Simulation summary

CoPt7 (Fm-3m), (001) plane strained biaxially by +2%, remaining dimensions unchanged by SevenNet-0 (machine-learned potential) → energy difference ΔE with respect to the unstrained lattice 17.78 meV atom⁻¹, direction-averaged in-plane stress σ_ip (positive for tension) 8.963 GPa
LuNi2 Laves phase (Fd-3m) by HSEsol → theoretical bandgap 0.00 eV
Hf4N4Nb (I4/m), P = 20 GPa by WC → theoretical bandgap 0.00 eV
Cr2Ge2Sc (I4/mmm), biaxial ε_∥ = -0.5%, (001) plane by r²SCAN → lattice parameter a 3.889 angstrom, c 11.05 angstrom, density ρ 5.846 g/cc, mean nearest-neighbour (NN) spacing 2.554 angstrom, distance from scandium to the closest atom in its first coordination shell 2.998 angstrom, longest Sc–neighbour distance in the first coordination sphere 3.379 angstrom
double perovskite tricalcium tungstate by HSE → mean atomic volume 12.9 A^3/atom; vs observed: volume = 12.91 Å³/atom (diffraction)
MoReS4, sheet by DFT-LDA → average DOS within approximately ±0.2 eV of the Fermi level 0.480 states/eV per atom
BeHgZn2Se4 (R3m) by PET-OMAD-S (machine-learned potential) → mean atomic volume 22.4 A^3/atom
ordered Sr0.25Ca0.75Po (Pm-3m) by PET-MAD-S 1.6 (machine-learned potential) → lowest ω_opt(Γ) (< 0 if imaginary) 42.52 1/cm
dizirconium carbide (P-3m1) by PET-MAD-S 1.6 (machine-learned potential) → mean atomic volume 17.9 A^3/atom
platinum difluoride (P4_2/mnm) by PBEsol+SOC (remark: doubtful: a missing or small moment may come from starting with too little spin, or none) → average DOS within approximately ±0.2 eV of the Fermi level 0.621 states/eV per atom
Ga2AlP3 (Cm), -1% biaxial strain in the (010) plane by r²SCAN → longest Al–neighbour distance in the first coordination sphere 2.358 angstrom, out-of-plane strain normal to (010) 0.593 %
Zn2In2S5 (R3m), -0.75% biaxial strain in the (11-20) plane by rev-vdW-DF2 → mean atomic volume 22.0 A^3/atom; vs observed: unstrained Zn2In2S5 (R3m): volume = 22.00 Å³/atom (diffraction)
Mg3SnSe4 (I-42m) by GGA-PBEsol → theoretical minimum direct band gap 1.712 eV
GeHgSe4Sr (Ama2) by GGA-PBEsol → reciprocal of the direction-averaged inverse hole effective mass 0.566 mₑ
Cu2SnS2Te (Imm2) by PET-OMAD-S (machine-learned potential) (remark: without LO-TO splitting) → highest phonon wavenumber at q = 0 (without LO–TO splitting) 316 1/cm
FePt3Si4Y2 (P-4m2) by GGA-PBEsol → mean atomic volume 16.3 A^3/atom